Compound	Symmetry	System	Method	Remark	Result	experimental value
PuCo2	Fd-3m	-	PET-OMat-S (machine-learned potential)	-	min. optical phonon freq. at Γ (imag. as negative) 74.98 1/cm	-
Ti2NbB4	Immm	-	r2SCAN	doubtful: two programs disagree under PBEsol	k (589 nm) 2.922	-
SrAu2O2	I41/amd	-	MACE-MPA-0 (machine-learned potential)	-	volume per atom 17.6 Å3/atom	-
cubic TaBiBa2O6	-	-	r2SCAN	-	average electron effective mass 0.78 m_0	-
Ge3SeTe2	I4/mmm	-	r2SCAN	-	a-axis lattice constant 4.149 Å; c 17.54 Å; mass per unit volume 6.072 g cm⁻³; mean NN distance 2.875 Å	-
C18H8N4O2	C2/m	-	r2SCAN+D3(BJ)-ATM	-	volume per atom 9.7 Å3/atom	volume = 10.04 Å³/atom (296 K, diffraction)
PtN2	Pa-3	-	PBEsol	-	theoretical min. direct gap 1.844 eV	-
Pb	I4/mmm	-	CHGNet 0.3.0 (machine-learned potential)	doubtful	K_0 26 GPa	Pb (Fm-3m): bulk modulus = 45.8 GPa (293 K, typical value)
Pt3Fe8Pd	P2/m	-	HISS	doubtful: the cell isn't fully relaxed	density of states within about 0.4 eV of the Fermi energy 0.275 states/eV per atom; spin polarisation in the vicinity of the Fermi level -36.78 %; largest on-site spin moment 3.533 μB	-
HfNi4Hg	F-43m	-	SevenNet-l3i5 (machine-learned potential)	-	min. optical phonon freq. at Γ (imag. as negative) 86.82 1/cm	-
Ti2MnPt2CuMg2	P-4m2	-	r2SCAN	-	C33 217.0 GPa; C44 92.23 GPa; Poisson's ratio (Voigt–Reuss–Hill average) 0.290; longitudinal wave velocity of the polycrystalline aggregate 5.248 km s⁻¹; aggregate shear-wave velocity V_S 2.852 km s⁻¹; Debye temperature from elastic constants 387.3 K	-
ε-Bi2O3	Pccn	-	TM	-	theoretical electronic band gap 2.31 eV	Bi2O3 (α): band gap = 2.85 eV (indirect)
Lu2Se3	R-3m	-	r2SCAN+D3(BJ)	-	mass per unit volume 6.892 g cm⁻³; mean NN distance 2.742 Å; a-axis lattice constant 4.017 Å; c 30.36 Å; average distance from the Se site to its first coordination shell 2.823 Å	-
YNa2AsO4	P2/m	-	OFR2	-	hole effective mass m_h* harmonically averaged over directions 1.010 m_0	-
TaHf2Si2	P4/mbm	-	r2SCAN	-	density of states within about 0.2 eV of the Fermi energy 0.337 states/eV per atom	-
Si	Ia-3	+2.4% axial strain in the [001] direction	PET-MAD-S 1.6 (machine-learned potential)	-	E(ε) − E(0) 4.995 meV/atom; longitudinal stress in uniaxial tension (+) or compression (−) 3.657 GPa	-
LiIO3	P63	+2% axial strain in the [0001] direction	PBEsol	-	a-axis lattice constant 5.395 Å; c 5.164 Å; mass per unit volume 4.641 g cm⁻³; mean NN distance 1.881 Å; shortest I–neighbor distance in the first coordination shell 1.832 Å; maximum first-shell I–neighbour separation r_max 1.832 Å	unstrained LiIO3 (E2_3, P63): a = 5.48, c = 5.17 Å; unstrained LiIO3 (point group 6, P63): density = 4.5 g/cm³
ZnAuAgSiS4	I-4	-	HSE06	-	a-axis lattice constant 5.299 Å; c 11.84 Å; mass per unit volume 5.258 g cm⁻³; mean NN distance 2.268 Å; shortest S–neighbor distance in the first coordination shell 2.140 Å; maximum first-shell S–neighbour separation r_max 2.551 Å	-
SeS	P1	-	MGGAC	-	average electron effective mass 0.95 m_0	-
FeTiSb	P63mc	-	optB88-vdW	-	magnetic moment per atom 0.30 μ_B/atom	-
HfCr4Se8	P-3m1	-	PBEsol+DMFT	-	maximum long-time d-shell magnetic moment in the paramagnetic phase 3.048 μB; max. d-shell μ_inst 3.328 μB	-
Hf3Ni4	I4/mmm	-	HSE06	-	density of states within about 0.2 eV of the Fermi energy 0.626 states/eV per atom	-
NiPtCo2	P4/mmm	-0.8% (001) biaxial strain	PET-OMat-S (machine-learned potential)	-	E(ε) − E(0) 1.489 meV/atom; ⟨σ_∥⟩ (tension positive) -2.489 GPa	-
Fe2NbSr3Se9	P-3m1	-	optB86b-vdW	-	density of states within about 0.4 eV of the Fermi energy 0.722 states/eV per atom; spin polarisation in the vicinity of the Fermi level -35.06 %; largest on-site spin moment 2.545 μB	-